{"formula": "LaIrBiO6", "sg": "P-31c", "case": "on the lattice of LaIrSbO6", "xc": "HSE06", "computed band-gap energy [eV]": 0.00}
{"formula": "Mo₂NbS₃Se₃", "sg": "P3m1", "xc": "r2SCAN+D3(BJ)", "computed band-gap energy [eV]": 0.00}
{"formula": "BMo", "sg": "I4₁/amd", "case": "at 6 GPa", "experiment": "BMo (α, I41/amd) at ambient pressure: band gap 0 eV (metallic, no gap)", "xc": "HSE06", "computed band-gap energy [eV]": 0.00}
{"formula": "Ge₅SiZr₆", "sg": "C2", "xc": "GAM", "computed band-gap energy [eV]": 0.00}
{"formula": "C₂Si₂Y₃", "sg": "I4/mmm", "xc": "HISS", "computed band-gap energy [eV]": 0.00}
{"formula": "Mn₃Se₄", "sg": "Fd3̄m", "xc": "LDA", "remark": "not the ground state", "computed band-gap energy [eV]": 0.00}
{"formula": "C6H20Cl2N2O10", "sg": "C2/c", "case": "at 3 GPa", "xc": "rVV10", "computed band-gap energy [eV]": 5.79}
{"formula": "Mo₅Ta₃", "sg": "Imm2", "case": "(100) biaxial strain, ε = -1%", "xc": "PBEsol", "computed band-gap energy [eV]": 0.00}
{"formula": "Cd3CaO4", "sg": "Cmmm", "case": "+0.5% biaxial strain in the (001) plane", "xc": "B1WC", "computed band-gap energy [eV]": 1.35}
{"formula": "stannite CdCu₂GeSe₄", "case": "[110] axis strained uniaxially by +1.2%", "experiment": "unstrained CdCu2GeSe4 (I-42m): band gap 1.14 eV (powder, external quantum efficiency edge)", "xc": "PBEsol", "computed band-gap energy [eV]": 0.00}
{"formula": "AlCo₂Si", "sg": "Fm3̄m", "case": "without spin polarization", "xc": "GW (G0W0@PBE)", "computed band-gap energy [eV]": 0.00}
{"formula": "AgLaMgPb₂", "sg": "I4̄m2", "xc": "LDA", "computed band-gap energy [eV]": 0.00}
{"formula": "C₁₀H₆Tl₂F₄N₄", "sg": "C2/m", "xc": "N12", "computed band-gap energy [eV]": 1.53}
{"formula": "Ge₅N₈Si", "sg": "Pm", "case": "[001]–[010] shear strain: +3.6%", "xc": "evGW0@r2SCAN", "computed band-gap energy [eV]": 4.82}
{"formula": "Cd₄S₂SeTe", "sg": "Amm2", "case": "(100) biaxial strain, ε = -0.8%", "xc": "r2SCAN", "computed band-gap energy [eV]": 0.83}
{"formula": "CuHf₅Mn₄", "sg": "P4/mmm", "xc": "PBEsol+DMFT", "computed band-gap energy [eV]": 0.00}
{"formula": "FLaS", "sg": "P4/nmm", "case": "(001) biaxial strain, ε = +0.5%", "experiment": "unstrained FLaS (P4/nmm): optical gap 2.8 eV (at an unstated temperature)", "xc": "HSE06", "computed band-gap energy [eV]": 2.24}
{"formula": "AuCu₃", "sg": "P4/nmm", "experiment": "AuCu3 (phase not stated): band gap 0 eV (metallic, no gap)", "xc": "r2SCAN", "computed band-gap energy [eV]": 0.00}
{"formula": "Au₂Bi₂NaRb₃", "sg": "Pm", "xc": "HSE06", "computed band-gap energy [eV]": 1.05}
{"formula": "Li2Nb2Se3S", "sg": "P3m1", "xc": "optB88-vdW", "computed band-gap energy [eV]": 0.62}
{"formula": "Pb₆SSeTe₄", "sg": "Cm", "xc": "HSE06", "computed band-gap energy [eV]": 1.02}
{"formula": "cotunnite-type CaH₂", "xc": "LDA", "computed band-gap energy [eV]": 2.71}
{"formula": "CaIrRh₃Sr", "sg": "R3m", "case": "(112̄0) biaxial strain, ε = +3%", "xc": "vdW-DF", "computed band-gap energy [eV]": 0.00}
{"formula": "BPt", "sg": "R3̄m", "xc": "HSE06", "computed band-gap energy [eV]": 0.00}
{"formula": "AgBa₂F₂LiTe₂", "sg": "P4̄m2", "case": "in the LiAgPb₂Te₂F₂ lattice", "xc": "r2SCAN", "computed band-gap energy [eV]": 2.47}
{"formula": "MgO₆TaV₂", "sg": "R3", "xc": "HSE06", "computed band-gap energy [eV]": 1.08}
{"formula": "Pt₃S₄Se₆Ti₂", "sg": "P3m1", "case": "at 2 GPa", "xc": "HSE06+D3(BJ)", "computed band-gap energy [eV]": 0.00}
{"formula": "B2S2O9", "sg": "C2", "xc": "r2SCAN+D3(BJ)", "computed band-gap energy [eV]": 7.79}
{"formula": "AlF₆K₃", "sg": "I4/mmm", "xc": "GW (G0W0@HSE06)", "computed band-gap energy [eV]": 10.10}
{"formula": "C11H15CuCl2N2O2", "sg": "P1", "xc": "HSE06+D3(BJ)", "computed band-gap energy [eV]": 1.50}
{"formula": "C₄H₉NO₂Te", "sg": "P1̄", "xc": "HSE06+D3", "computed band-gap energy [eV]": 3.62}
{"formula": "HP1-SiS2", "sg": "P21/c", "case": "-3.6% uniaxial strain along [001], other dimensions held", "xc": "rev-vdW-DF2", "computed band-gap energy [eV]": 2.76}